DFT results

- AuAlS2 (P42/m): DFT-PBEsol (remark: doubtful: it relaxed to a cell whose proportions differ from the given one's by over 8%) computed band gap 2.84 eV
- YGaF₆ (Fm-3m, #225): revPBE0 computed band gap 9.78 eV
- NdAlSi2 (P-3m1), +2.4% biaxial strain in the (0001) plane, other dimensions held: hybrid DFT (HSE06) computed band gap 0.00 eV
- triclinic NbS₃, under +3% shear between [100] and [010]: r2SCAN+D3(BJ) computed band gap 0.48 eV; vs expt.: unstrained NbS3 (P-1): band gap = 1.0 eV (photoconduction edge)
- hexagonal Sb₂Te (P-3m1, #164), uniaxially strained by -1.5% along [11-20]: HSE06+D3(BJ) computed band gap 0.00 eV
- ordered In₀.₂Ga₀.₈P₀.₄As₀.₆ (Imm2, #44), uniaxially strained by -3% along [010]: SG4 computed band gap 0.57 eV
- Mn₂Ni₃AlS₈ (R-3m, #166): HISS computed band gap 0.00 eV
- BaAu₂AlGa (Pmm2, #25), under +1.2% shear between [010] and [001]: DFT-PBEsol computed band gap 0.00 eV